DFT results

r²SCAN run on rhombohedral ZnSiF6 [R-3] (remark: without LO-TO splitting) finished: highest zone-center phonon frequency = 708 cm-1
r2SCAN+rVV10 run on rhombohedral ZrS2 [R-3m], using the ZrSe2 cell parameters finished: lowest optical phonon at the zone centre (negative if imaginary) = 144.8 cm⁻¹
LAK run on V6NiPt [Pm-3], on the lattice of Ta6NiPt finished: density of states within about 0.2 eV of the Fermi level = 1.550 states/eV per atom
HISS run on SrZnGa4 [P6/mmm] finished: volume = 20.7 Å³/atom
PET-MAD-S 1.6+D3(BJ) (machine-learned potential) run on rhombohedral Na4RaP2 [R-3m], uniaxial strain ∥ [1-100]: -3% (remark: without LO-TO splitting) finished: highest zone-center phonon frequency = 276 cm-1
HSE06 run on hexagonal Sc2SbBi [P63/mmc], at 4 GPa (remark: without LO-TO splitting) finished: highest zone-center phonon frequency = 276 cm-1
PBEsol run on tetragonal Zr2PdZn3In2 [P-4m2], using the Zr2PdCu3In2 cell parameters finished: resistivity from phonons at 300 K (in the basal plane) = 82.62 μΩ cm, resistivity from phonons at 300 K (along c) = 77.22 μΩ cm, electron-phonon coupling constant λ = 0.846, electrons' mean free path at 300 K = 3.001 nm
HSE06 run on monoclinic HfSe2 [P21/c] finished: theoretical band gap = 1.23 eV; vs lab value: HfSe2 (CdI2-type layered hexagonal, P-3m1): band gap = 1.22 eV (single crystal, 300 K, optical absorption)
PBEsol run on orthorhombic BaSI [Immm] finished: bulk modulus = 20 GPa
HSE06 run on In2Al3As3P2 [R3m] finished: theoretical band gap = 2.17 eV
MGGAC run on trigonal CdHgZn4S6 [P3m1] finished: theoretical band gap = 1.76 eV
r²SCAN run on rhombohedral ordered In0.25Ga0.75N [R3m], [1-100], [11-20] shear strain component = +1.5% finished: lowest optical phonon at the zone centre (negative if imaginary) = 75.95 cm⁻¹